{"compound": "o-triiron boride", "method": "r2SCAN", "formation energy from the elements [eV/atom]": -0.2}
{"compound": "alpha-dicobalt silicide", "method": "r2SCAN", "μ_0M_s [T]": 0.57, "Fermi-level spin polarization magnitude [%]": 29, "energetic preference for ferromagnetism over the lowest-lying alternative ordering [meV per magnetic atom]": 16}
{"compound": "Bi2MoO6", "space_group": "Cmce", "method": "r2SCAN", "net magnetic moment μ [μ_B/atom]": 0.0}
{"compound": "CuO8P2SrZn", "space_group": "P-1", "method": "r²SCAN+U+rVV10", "atomic volume [Å³ per atom]": 11}
{"compound": "CaFeLaMoO6", "space_group": "Pc", "method": "r²SCAN+U", "shear modulus of elasticity [GPa]": 76, "modulus of elasticity [GPa]": 201}
{"compound": "Ba5Cr5O14", "space_group": "P-3m1", "method": "r²SCAN+U", "bulk modulus B0 [GPa]": 110}
{"compound": "VWO4", "space_group": "Pbcn", "method": "r2SCAN", "remark": "the magnetic order is undecided", "maximum atomic magnetic moment μ_max [Bohr magnetons]": 1.67, "μ_0M_s [T]": 0.00, "Fermi-level spin polarization magnitude [%]": 0.00, "energetic preference for ferromagnetism over the lowest-lying alternative ordering [meV per magnetic atom]": -16}
{"compound": "LiIrSn4", "space_group": "I4/mcm", "method": "r2SCAN", "atomic volume [Å³ per atom]": 21, "experiment": "volume 20.21 Å³/atom (diffraction)"}